First-principles data

With r2SCAN+rVV10, we obtain for Ba3Ge2As4 [P21/c, no. 14] (remark: without LO-TO splitting) an ω_max(Γ) of 261 cm-1.

With HSEsol, we obtain for SnLi2TeO6 [Pnn2, no. 34] (remark: without LO-TO splitting) an ω_max(Γ) of 814 cm-1.

Calculations on NpCdO4 [C2/m, no. 12] with r2SCAN (remark: without LO-TO splitting) yield an ω_max(Γ) of 650 cm-1.

Calculations on Hf4CaN6 [Cmcm, no. 63] with PBE0 (remark: without LO-TO splitting) yield an ω_max(Γ) of 870 cm-1.

With r2SCAN, we obtain for SnTi2La4O12 [R-3, no. 148] (remark: without LO-TO splitting) an ω_max(Γ) of 735 cm-1.

With r2SCAN0, we obtain for strontium aluminum tantalate [P4/mmm, no. 123] (remark: without LO-TO splitting) an ω_max(Γ) of 811 cm-1.

With PBE0, we obtain for SnZrKF7 [Pmna, no. 53] (remark: without LO-TO splitting) an ω_max(Γ) of 557 cm-1.

Calculations on RuMgLaSrO6 [P21, no. 4] with r2SCAN (remark: without LO-TO splitting) yield an ω_max(Γ) of 745 cm-1.

Calculations on lanthanum dysprosium oxide [Pnma, no. 62] with r2SCAN+rVV10 (remark: without LO-TO splitting) yield an ω_max(Γ) of 624 cm-1.

Calculations on Pb2TmSbO6 [C2/c] with r2SCANh (remark: without LO-TO splitting) yield an ω_max(Γ) of 762 cm-1.

Calculations on chalcopyrite ZGP with r2SCANh (remark: without LO-TO splitting) yield an ω_max(Γ) of 402 cm-1. In the lab, it shows a highest zone-centre phonon of 399 cm⁻¹ (optical phonon spectroscopy).

With r2SCAN+rVV10, we obtain for Ga2SiS [I-42d, no. 122] (remark: without LO-TO splitting) an ω_max(Γ) of 415 cm-1.